DFT results

formula & space group & system & functional & remark & result & measured \\
\hline
orthorhombic TaNbSb$_2$ & No. 44 & - & SevenNet-l3i5+D3(BJ) (machine-learned potential) & doubtful: it relaxed to a cell whose proportions differ from the given one's by over 8% & lowest optical phonon frequency at Γ (imaginary shown as negative) 90.26 1/cm & - \\
MgGeO3 & R32 & at 2 GPa & GGA-PBE & - & volume per atom 9.9 Å³/atom & MgGeO3 (C2/c) at ambient pressure: volume = 10.88 Å³/atom (293 K, diffraction) \\
MoWRu4Co2 & P-6m2 & +2% biaxial strain in the (0001) plane & revPBE & - & average DOS within approximately ±0.2 eV of the Fermi level 1.151 states/eV per atom; spin polarisation in the vicinity of the Fermi level -4.48 %; max. atomic spin moment m$_s$ 1.458 μB & - \\
cubic GdRh$_3$B & No. 221 & +3% [110]/[001] shear strain & MACE-MPA-0 (machine-learned potential) & - & energy relative to the unstrained structure 2.286 meV/atom; shear stress τ 1.616 GPa & - \\
orthorhombic PrNi$_2$Sn$_3$ & No. 63 & - & GGA-PBE & - & cell parameter a 11.96 Å; length of lattice vector b 7.932 Å; unit cell dimension c 5.433 Å & - \\
rhombohedral ZnSiCl$_6$ & No. 148 & - & WC & - & conduction-band effective mass 0.52 m0 & - \\
monoclinic W$_3$Mo$_5$N$_8$ & No. 12 & - & r²SCAN & - & β angle of the conventional unit cell 90.02 deg & - \\
ScBi2FeO6 & R3 & +1% biaxial strain in the (0001) plane & GGA-PBE & - & computed band gap E$_g$ 0.97 eV & - \\
tetragonal PbSn & No. 119 & - & r²SCAN & - & average DOS within approximately ±0.2 eV of the Fermi level 0.512 states/eV per atom; Fermi velocity averaged over the Fermi surface 12.54 10⁵ m/s & - \\
Pb7Bi4Se13 & C2/m & -0.5% uniaxial strain along [100] & DFT-LDA & - & conduction-band effective mass 0.12 m0 & - \\
InI & - & sheet, -1.6% biaxial strain in its plane & GGA-PBE & - & VBM depth below vacuum 4.55 eV & - \\
MgZnTe2 & P3m1 & -2.4% biaxial strain in the (0001) plane & DFT-LDA & - & conduction-band effective mass 0.12 m0 & - \\